A sodium dopant on a zinc site in chalcopyrite zinc silicon phosphide (I$\bar{4}$2d) (site fraction 1/8) was studied in DFT (r2SCAN), where its lattice constant a equals 5.422 Å, its lattice constant c equals 10.52 Å, its mean distance from the doped site to its 4 nearest neighbours equals 2.592 Å and its change in volume per atom equals 2.149 %. Within hybrid DFT (HSE06), an oxygen dopant on a sulfur site in monoclinic Li$_{2}$PbS$_{2}$Se$_{2}$Sn (C2) (site fraction 1/8) is found to have a lattice constant a of 10.68 Å, a lattice constant b of 6.729 Å, a lattice constant c of 6.665 Å, a mean distance from the doped site to its 3 nearest neighbours of 1.990 Å and a change in volume per atom of -1.258 %. Within DFT (r2SCAN), Fe substituting for Pt in SnPtO4 (I41md) (25% Fe) is found to have a lattice constant a of 6.573 Å, a lattice constant c of 6.349 Å, a mean distance from the doped site to its 6 nearest neighbours of 2.008 Å and a change in volume per atom of -0.508 %. Al substituting for V in SrVSi2O7 (P21/m) (1 in 4) was studied in DFT (r2SCAN), where its lattice constant a equals 5.275 Å, its lattice constant b equals 6.998 Å, its lattice constant c equals 7.769 Å, its mean distance from the doped site to its nearest neighbour equals 1.712 Å and its change in volume per atom equals -1.260 %. Within DFT (r2SCAN), a hafnium dopant on a tantalum site in tetragonal AlCoIrTa (P4mm) (site fraction 1/8) is found to have a lattice constant a of 2.867 Å, a lattice constant c of 6.682 Å, a mean distance from the doped site to its 12 nearest neighbours of 2.809 Å and a change in volume per atom of 0.689 %. Within DFT (r2SCAN), a 2D sheet of Mo$_{2}$S$_{6}$Ta is found to have a lattice constant a of 3.253 Å, a lattice constant b of 16.90 Å and a height between the outermost atoms of 3.105 Å. triclinic AlPS$_{3}$Se (P1) was studied in hybrid DFT (HSE06), where its lattice constant a equals 5.679 Å, its lattice constant b equals 5.794 Å and its lattice constant c equals 5.926 Å. Within DFT (r2SCAN), RhCoCuAl3 (Amm2) is found to have a lattice constant a of 2.895 Å, a lattice constant b of 4.152 Å, a lattice constant c of 12.50 Å, a density of 6.772 g/cm³, a mean distance to the nearest neighbour of 2.495 Å and a shortest distance between two atoms of 2.450 Å. orthorhombic BaMgNSrZn (Pmmm) was studied in DFT-PBEsol, where its lattice constant a equals 4.127 Å, its lattice constant b equals 5.454 Å, its lattice constant c equals 16.63 Å, its density equals 4.373 g/cm³, its mean distance to the nearest neighbour equals 2.606 Å and its mean distance from Zn to its 8 nearest neighbours equals 3.438 Å. orthorhombic NbPd$_{2}$ (Fmmm) was studied in DFT (r2SCAN), where its lattice constant a equals 4.761 Å, its lattice constant b equals 4.762 Å, its lattice constant c equals 8.418 Å, its density equals 10.64 g/cm³, its mean distance to the nearest neighbour equals 2.749 Å and its mean distance from Nb to its 10 nearest neighbours equals 2.766 Å. Within DFT (r2SCAN), orthorhombic La$_{4}$S$_{2}$SbSe (Pmmm) is found to have a lattice constant a of 4.339 Å, a lattice constant b of 6.140 Å, a lattice constant c of 8.653 Å, a density of 5.909 g/cm³, a mean distance to the nearest neighbour of 3.034 Å and a mean distance from Se to its 6 nearest neighbours of 3.026 Å. Ag substituting for Cu in PtNiCuAl3 (P3m1) (1 in 6) was studied in DFT (r2SCAN), where its lattice constant a equals 4.208 Å, its lattice constant c equals 5.165 Å, its mean distance from the doped site to its 14 nearest neighbours equals 2.789 Å and its change in volume per atom equals 1.279 %. Within DFT (r2SCAN), monoclinic Cu$_{2}$GeHgSSe$_{3}$ (Cm) is found to have a lattice constant a of 8.090 Å, a lattice constant b of 8.110 Å, a lattice constant c of 6.766 Å, a density of 6.209 g/cm³, a mean distance to the nearest neighbour of 2.364 Å and a mean distance from Hg to its 4 nearest neighbours of 2.662 Å. Within r²SCAN+D3(BJ), monoclinic As$_{3}$S$_{6}$Sc (P2$_{1}$/m) is found to have a lattice constant a of 10.90 Å, a lattice constant b of 3.527 Å and a lattice constant c of 11.37 Å. tetragonal Mo$_{2}$Si$_{8}$TiW (P4/mmm) was studied in DFT (r2SCAN), where its lattice constant a equals 3.196 Å and its lattice constant c equals 15.87 Å. Within DFT (r2SCAN), tetragonal Mg$_{5}$Zn (P4/mmm) is found to have a lattice constant a of 3.162 Å, a lattice constant c of 12.57 Å, a density of 2.470 g/cm³, a mean distance to the nearest neighbour of 2.998 Å and a shortest distance between two atoms of 2.835 Å. Within DFT (r2SCAN), monoclinic Ta$_{5}$Ti$_{5}$W$_{2}$ (C2/m) is found to have a lattice constant a of 13.77 Å, a lattice constant b of 4.580 Å and a lattice constant c of 7.957 Å. Within DFT (r2SCAN), rhombohedral Al$_{2}$As$_{6}$Ga$_{5}$Sb (R3m) is found to have a lattice constant a of 4.059 Å and a lattice constant c of 69.69 Å. trigonal C$_{4}$Hf$_{5}$N$_{2}$Ta (P$\bar{3}$m1) was studied in DFT (r2SCAN), where its lattice constant a equals 3.238 Å and its lattice constant c equals 15.81 Å. orthorhombic Ba$_{2}$GaSe (Cmcm) was studied in DFT (r2SCAN), where its lattice constant a equals 4.775 Å, its lattice constant b equals 27.44 Å, its lattice constant c equals 4.540 Å, its density equals 4.728 g/cm³, its mean distance to the nearest neighbour equals 3.141 Å and its shortest distance between two atoms equals 2.652 Å. YB (R-3m) was studied in DFT (r2SCAN), where its lattice constant a equals 3.347 Å and its lattice constant c equals 21.30 Å. Within DFT (r2SCAN), tetragonal Ir$_{2}$PtZr (P4/mmm) is found to have a lattice constant a of 3.999 Å and a lattice constant c of 3.918 Å. Within DFT (r2SCAN), NiCuAl4 (P-3m1) is found to have a lattice constant a of 2.801 Å and a lattice constant c of 12.23 Å. trigonal C$_{2}$KPdRb (P31m) was studied in hybrid DFT (HSE06), where its lattice constant a equals 9.167 Å and its lattice constant c equals 10.56 Å. A cadmium dopant on a gallium site in hexagonal C$_{2}$GaMo$_{2}$Ti (P6$_{3}$/mmc) (site fraction 1/8) was studied in DFT (r2SCAN), where its lattice constant a equals 2.995 Å, its lattice constant c equals 18.73 Å, its mean distance from the doped site to its 12 nearest neighbours equals 2.919 Å and its change in volume per atom equals 0.828 %. δ-Al$_{3}$Ni$_{2}$ (P$\bar{3}$m1) was studied in DFT (r2SCAN), where its lattice constant a equals 4.007 Å and its lattice constant c equals 4.863 Å. In experiments on it, a = 4.036, c = 4.9 Å. RuRh2 (P-3m1) was studied in DFT (r2SCAN), where its lattice constant a equals 2.682 Å and its lattice constant c equals 6.574 Å. Within r²SCAN+rVV10, trigonal GeI$_{6}$Mn$_{2}$ (P$\bar{3}$1m) (remark: not the ground state) is found to have a lattice constant a of 7.208 Å, a lattice constant c of 6.838 Å, a density of 5.094 g/cm³, a mean distance to the nearest neighbour of 2.914 Å and a mean spacing of the layers of 6.838 Å. Within DFT-PBEsol, orthorhombic iridium monoboride (Pnma) is found to have a lattice constant a of 5.750 Å, a lattice constant b of 3.825 Å, a lattice constant c of 4.036 Å, a density of 15.20 g/cm³, a mean distance to the nearest neighbour of 2.096 Å and a shortest distance between two atoms of 2.096 Å. Within DFT (r2SCAN), a chlorine dopant on an oxygen site in hexagonal lanthanum yttrium oxide (P$\bar{6}$m2) (site fraction 1/18) is found to have a lattice constant a of 6.276 Å, a lattice constant c of 3.172 Å, a mean distance from the doped site to its 4 nearest neighbours of 2.691 Å and a change in volume per atom of 3.397 %. tetragonal ordered Ba$_{0.5}$Sr$_{0.5}$MgBi$_{2}$ (I4mm) was studied in DFT (r2SCAN), where its lattice constant a equals 4.676 Å and its lattice constant c equals 24.52 Å. Within DFT (r2SCAN), orthorhombic CHf$_{4}$N (Cmmm) is found to have a lattice constant a of 7.563 Å, a lattice constant b of 7.576 Å and a lattice constant c of 3.292 Å.